DFT results

Task: estimate the LAK result for a (1 1 0)-oriented NaCl-type LiI surface (6.3 Å thick film).
Answer: VBM depth below vacuum 5.74 eV
As measured, LiI (Fm-3m) has an ionisation energy of 7.3 eV (photoemission threshold).

Q: What does rev-vdW-DF2 give for AlGa3PAs2Sb (Cm) (remark: doubtful: it includes the strain energy of another functional's geometry)?
A: The Ga4PAs2Sb–Al4PAs2Sb mixing energy (Cm endmembers as reference) is -5.995 meV atom⁻¹.

Q: What does GW (G0W0@PBE) give for Li2ZrMoO6 (R3)?
A: The calculated bandgap energy is 4.08 eV.

Task: estimate the PBE+D3(BJ) result for P substituting for C in Si2CGe (Pmn21) (25% P).
Answer: electronic DOS in a window of about ±0.4 eV centered on the Fermi energy 0.112 states/eV per atom

Q: What does DFT-PBE give for Mg at the Ag position (next to 2 Ag, 6 Mo and 4 Pt) in WMo3Pt2Ag2 (Pm) (with 25% magnesium)?
A: The electronic DOS in a window of about ±0.4 eV centered on the Fermi energy is 0.796 states/eV per atom.

Task: estimate the DFT (r2SCAN) result for the (001) surface of SnBi (Cmce) (13.0 Å film) (remark: doubtful).
Answer: electronic DOS in a window of about ±0.2 eV centered on the Fermi energy 0.452 states/eV per atom

Task: estimate the MS2 result for the (110) surface of 3C-SiC (F-43m) (7.8 Å film, hydrogen-capped).
Answer: VBM depth below vacuum 5.35 eV

Task: estimate the vdW-DF2 result for corundum-type Cr2O3.
Answer: largest local spin magnetic moment μ_spin 2.445 μ_B
Measurements on it find an ordered moment of 2.48 μB (for Cr, spherical neutron polarimetry).

Task: estimate the DFT (r2SCAN) result for NiTe (R-3m) (remark: doubtful: it includes the strain energy of another functional's geometry).
Answer: formation energy -0.19 eV/atom
Measurements on NiTe (NiAs type, P63/mmc) find a formation enthalpy of -37.6 kJ/mol (298 K).

Task: estimate the optB88-vdW result for a neutral Se-on-Sn antisite in TaSnSe4 (P-3m1) (vs. pure elements, 24 atoms/cell) (remark: doubtful: it includes the strain energy of another functional's geometry).
Answer: E_form 1.01 eV

Q: What does DFT-PBEsol give for AuCuSn2 (P-3m1)?
A: The lowest optical phonon frequency at Γ (imaginary shown as negative) is 83.88 cm-1.

Q: What does DFT-PBEsol give for a neutral missing In atom in Cu2InAlSe4 (I-4) (vs. pure elements, 32 atoms/cell)?
A: The E_form is 2.38 eV.